Simulation summary

Compound, Symmetry, System, experiment, Theory, Remark, Result
SnSi3CGe3, R3m, -, -, LDA, -, average DOS within approximately ±0.4 eV of the Fermi level 0.047 states/eV per atom
La3Pt2In3, P-62m, "neutral Pt-on-La antisite, 24-atom cell", -, WC, -, average DOS within approximately ±0.4 eV of the Fermi level 0.674 states/eV per atom
Sr6N2OF3, C2/m, -, -, HSE06, -, average DOS within approximately ±0.4 eV of the Fermi level 0.230 states/eV per atom
PtNi3Al4, I4/mmm, -, -, mBEEF, -, average DOS within approximately ±0.4 eV of the Fermi level 0.406 states/eV per atom
Hf4CN3, P4/mmm, -, -, HSEsol, -, average DOS within approximately ±0.4 eV of the Fermi level 0.227 states/eV per atom
Ba2Al, P-62m, -, -, r²SCAN, -, average DOS within approximately ±0.4 eV of the Fermi level 1.147 states/eV per atom
In3Ga2PSb4, R3m, -, -, LDA, -, average DOS within approximately ±0.4 eV of the Fermi level 0.111 states/eV per atom
Ca4Zn3Sn, R-3m, "substitutional In impurity at the Zn site (InZn) (8-fold site), 1 out of 12", -, BLYP, -, average DOS within approximately ±0.4 eV of the Fermi level 0.570 states/eV per atom
PdNb2S6, C2/m, -, -, HSE06, -, average DOS within approximately ±0.4 eV of the Fermi level 0.072 states/eV per atom
CaMg4NbO6, C2/m, -, -, optB86b-vdW, -, average DOS within approximately ±0.4 eV of the Fermi level 0.438 states/eV per atom
Co2NiPd, Pmm2, -, -, PBEsol, -, average DOS within approximately ±0.4 eV of the Fermi level 1.111 states/eV per atom; spin polarization P close to the Fermi level -70.26 %; highest spin moment of any atom 1.767 μ_B; orbital moment m_orb of the most strongly magnetic element 0.074 μ_B; energy relative to the composition-weighted average of CoNi and CoPd in their P-6m2 forms 17.57 meV per atom
Ti2Te, I4/mmm, "substitutional Pb impurity at the Ti site (PbTi), 1 out of 18", -, r2SCAN+SOC, -, average DOS within approximately ±0.4 eV of the Fermi level 0.874 states/eV per atom
D024 TiPt3, -, "substitutional Na impurity at the Pt site (NaPt) (site 1 of 2), x_Na = 2.78%", -, HSE06, "doubtful: the average over energy may be far from the value at the Fermi level itself, and can even change the other way", average DOS within approximately ±0.4 eV of the Fermi level 0.263 states/eV per atom
ScFe4Al8, I4/mmm, -, "ordered moment 1.23 μB (single crystal, for Fe, 8 K, single-crystal neutron diffraction)", SCAN+rVV10, -, average DOS within approximately ±0.4 eV of the Fermi level 0.463 states/eV per atom; spin polarization P close to the Fermi level -35.49 %; highest spin moment of any atom 1.893 μ_B
Y6CuSe3S2, C2/m, "substitutional N impurity at the S site (NS), 1 out of 8", -, PBEsol, -, average DOS within approximately ±0.4 eV of the Fermi level 0.422 states/eV per atom
Pt2Sn3, P6_3/mmc, "substitutional Ag impurity at the Pt site (AgPt), x_Ag = 8.33%", -, AM05, -, average DOS within approximately ±0.4 eV of the Fermi level 0.320 states/eV per atom